{"compound": "NaSr3TaO6", "space_group": "R-3c", "method": "a calculation of Ce³⁺'s light (r²SCAN+U ΔSCF and a learned potential's force constants)", "width of each of Ce³⁺'s two emission bands at 300 K [meV]": 247}
{"compound": "TlLaP2S6", "space_group": "P21/c", "method": "a calculation of Ce³⁺'s light (r²SCAN+U ΔSCF and a learned potential's force constants)", "width of each of Ce³⁺'s two emission bands at 300 K [meV]": 304}